First-principles data

We ran DD-r²SCANH with spin-orbit coupling on CdSeS in P213 and found that its calculated bandgap energy is 2.03 eV.
When orthorhombic Sn5In2Ru8Ta3BaCs in Pmm2, no. 25 is calculated with r2SCAN, the calculated bandgap energy is 0.00 eV.
We ran DD-r²SCANH with spin-orbit coupling on LaCdON in R-3m and found that its calculated bandgap energy is 2.04 eV.
We ran G0W0 with spin-orbit coupling on monoclinic LiGeO2F in C2/m, no. 12 and found that its calculated bandgap energy is 7.41 eV.
When tetragonal GeSi5C6 in P-4m2, no. 115 is calculated with r²SCAN+rVV10, the calculated bandgap energy is 1.67 eV.
We ran HSE06 on hexagonal AcP (actinium phosphide) in P63/mmc, no. 194 and found that its calculated bandgap energy is 0.59 eV.
We ran B3LYP on rhombohedral BiRh15B16O48 in R-3, no. 148 and found that its calculated bandgap energy is 3.00 eV.
We ran HSE06 on orthorhombic perovskite neodymium cobaltate (remark: 4f levels left out) and found that its calculated bandgap energy is 2.91 eV.
When monoclinic CuBS2 in P21, no. 4 is calculated with HSE06, the calculated bandgap energy is 2.88 eV. Experiment gives CuBS2 (I-42d) an optical gap of 3.61 eV (at an unstated temperature, by diffuse reflectance, on a powder).
We ran r2SCAN on cubic AgCu2Hf3 in Fd-3m, no. 227 and found that its calculated bandgap energy is 0.00 eV.
We ran HSE06 on orthorhombic LaPS in Pnma, no. 62 and found that its calculated bandgap energy is 0.76 eV.
We ran r2SCAN on trigonal CdLaPTe in P3m1, no. 156 and found that its calculated bandgap energy is 1.34 eV.
When trigonal Mg2GeSeBrCl3 in P3m1, no. 156 is calculated with HSE06, the calculated bandgap energy is 2.88 eV.
When rhombohedral W31V2Zr15O128 in R3, no. 146 is calculated with r2SCAN, the calculated bandgap energy is 1.44 eV.
When NaLi2BO3 in Pmmn is calculated with HSE06, the calculated bandgap energy is 6.05 eV.
When cubic Pt6IrGe in Fm-3m, no. 225 is calculated with r2SCAN, the calculated bandgap energy is 0.00 eV.
We ran HSE06 on Zn2As2O7 in Fdd2 and found that its calculated bandgap energy is 4.40 eV.
When rhombohedral LaY2O4HSe in R-3m, no. 166 is calculated with G0W0 with spin-orbit coupling, the calculated bandgap energy is 4.14 eV.
We ran r2SCAN on tetragonal BeZr2Ge2SiSe in P4/nmm, no. 129 and found that its calculated bandgap energy is 0.00 eV.
When rhombohedral ordered Sr0.5Ca0.5CO3 in R-3, no. 148 is calculated with HSE06, the calculated bandgap energy is 6.95 eV.
When tetragonal Ti9PdO20 in I-4, no. 82 is calculated with HSE06, the calculated bandgap energy is 3.21 eV.
When monoclinic Zn16HgSr7O24 in P2/m, no. 10 is calculated with HSE06, the calculated bandgap energy is 2.42 eV.
When BeNiO3 in R-3 is calculated with HSE06, the calculated bandgap energy is 2.74 eV.
When triclinic Hg2SbF6 in P-1, no. 2 is calculated with DD-RSH-CAM with spin-orbit coupling, the calculated bandgap energy is 0.86 eV.
We ran HSE06 on monoclinic ordered Hf0.5Zr0.5I4 in P2, no. 3 and found that its calculated bandgap energy is 2.81 eV.
We ran DD-r²SCANH with spin-orbit coupling on monoclinic BeGe20Si10N40 in Pm, no. 6 and found that its calculated bandgap energy is 5.02 eV.
We ran HSE06 on chalcopyrite In0.5Ga0.5As and found that its calculated bandgap energy is 0.77 eV. Measurements on In0.5Ga0.5As (alloy) find a band gap of 0.8 eV (polycrystal, 100 K, direct, n = 5e16 to 2.5e18 cm-3, photoconductivity).
We ran an optimally tuned hybrid with spin-orbit coupling on tetragonal SbB5As4O20 in I-4, no. 82 and found that its calculated bandgap energy is 7.43 eV.
We ran G0W0 with spin-orbit coupling on hexagonal zinc telluride in P63mc, no. 186 and found that its calculated bandgap energy is 2.28 eV. Experiment gives ZnTe (P63mc) a band gap of 2.3 eV (nanostructure, micro-photoluminescence of single nanowires at room temperature).
When cubic Al6Ba4O13 in I-43m, no. 217 is calculated with HSE06, the calculated bandgap energy is 4.62 eV.
When tetragonal MgBi2O4 in P4/ncc, no. 130 is calculated with r2SCAN, the calculated bandgap energy is 3.04 eV.
We ran r²SCANh on monoclinic WIn15CuSi7O40 in Pm, no. 6 and found that its calculated bandgap energy is 1.31 eV.